{"compound": "orthorhombic Cu4Rh4La3", "space_group": "Immm", "method": "r2SCAN", "mass density [g/cm^3]": 8.79, "cohesive energy [eV/atom]": 4.83, "density of states at the Fermi energy [per eV per atom]": 0.504}
{"compound": "orthorhombic BiCs7Te", "space_group": "Amm2", "method": "rev-vdW-DF2", "theoretical energy gap [eV]": 0.00}
{"compound": "tetragonal HgK2Cl2F2", "space_group": "I4/mmm", "system": "(001) facet", "method": "r2SCAN+rVV10", "semilocal IP [eV]": 6.57, "electron affinity (semilocal DFT) [eV]": 3.94}
{"compound": "orthorhombic Rb2O2 (rubidium peroxide)", "space_group": "Immm", "method": "r2SCAN", "self-trapping energy for holes [eV]": 0.68, "depth of the hole polaron level [eV]": 1.69}
{"compound": "CuI (dopant: Se, doping density: 10^15/cm³, growth: 250 °C at anion share 0.85)", "method": "VASP (PBEsol with hybrid band edges)", "log10 hole carrier concentration (cm-3)": 18.97, "log₁₀(compensating charge density/cm⁻³)": 16.99, "supersaturation (μ − μ_sat) [eV]": -0.0612}
{"compound": "trigonal SnAcI", "space_group": "P-3m1", "method": "r2SCAN+rVV10", "ΔH_f [eV/atom]": -1.17}
{"compound": "SnS (dopant: Na, doping density: 10^20.02/cm³, growth: 600 °C at anion share 0.9)", "method": "HSE (33% exact exchange) defect energies in mass action", "remark": "in holes, at the solubility limit", "log10 doping limit (cm⁻³)": 20.05}
{"compound": "NdNiGa2", "space_group": "Cmmm", "method": "r2SCAN", "mean atomic volume [A^3/atom]": 18.9, "measured": "volume = 19.02 Å³/atom (diffraction)"}
{"compound": "monoclinic Cd(OH)2·2H2O", "space_group": "C2/m", "method": "r2SCAN+rVV10", "mass density [g/cm^3]": 3.42, "energy relative to competing phases [meV atom⁻¹]": 76, "cohesive energy [eV/atom]": 3.48}
{"compound": "WS2 with 25% MoS2, doped with 10^20.62 cm⁻³ Ta, grown at 1100 °C with anion share 1 and 10^−4 bar of hydrogen, annealed at 675 °C", "method": "Our DFT code (r2SCAN)", "remark": "hydrogen from H2 or its compound with the anion, whichever gives it the lower chemical potential; in holes, at the solubility limit", "log10 doping limit (cm⁻³)": 20.61}
{"compound": "WS2 (dopant: Nb, doping density: 10^20.7/cm³, growth: 1100 °C at anion share 0.5)", "method": "VASP (PBEsol)", "remark": "in holes, at the solubility limit", "log10 doping limit (cm⁻³)": 20.76}
{"compound": "olivine-type beryllium aluminate", "method": "r2SCAN", "mean atomic volume [A^3/atom]": 8.1, "measured": "volume = 8.14 Å³/atom (diffraction)"}